r²SCAN+rVV10 predicts that B2O3 (space group Fdd2) has a shear modulus of 13 GPa and a Young's modulus of 32 GPa. In the lab, B2O3 (amorphous) shows a shear modulus of 6.8 GPa (glass, listed for glass transition range). In the lab, B2O3 (amorphous, glass) shows a Young's modulus of 17.4 GPa (ultrasonic).

DFT (PBEsol) gives Sc2Fe3Si3 (space group P4/nmm) (compare: mixture) a volume in PBEsol of 14.11 Å³ per atom, a formation energy in PBEsol of -0.703 eV per atom and a largest moment on an atom in PBEsol of 0.51 μB.

r²SCAN+U predicts that monoclinic AlWO₄ (space group No. 11) has a volume of 12 Å³ per atom. When AlWO4 (C2/m) is measured, the volume is 9.78 Å³/atom (diffraction).

r2SCAN meta-GGA predicts that SrMn3S4 (space group P2/c) has a volume of 24 Å³ per atom.

r2SCAN meta-GGA gives the (100) surface plane of cubic ordered Mg₀.₂₅Zn₀.₇₅Se (space group No. 215) a surface energy of 0.6 J/m².

r²SCAN+rVV10 gives monoclinic La₂MgPtSe₅ (space group No. 4) a density of 6.69 g/cm³, an energy above competing phases of 78 meV/atom and a cohesive energy of 4.97 eV/atom.

r2SCAN meta-GGA predicts that HfZn3 (space group Imma) has a net moment of 0.0 μB per atom.

r2SCAN meta-GGA gives monoclinic Ta₂O₄(CO₃) (space group No. 14) a density of 6.97 g/cm³, an energy above competing phases of -6 meV/atom and a cohesive energy of 6.92 eV/atom.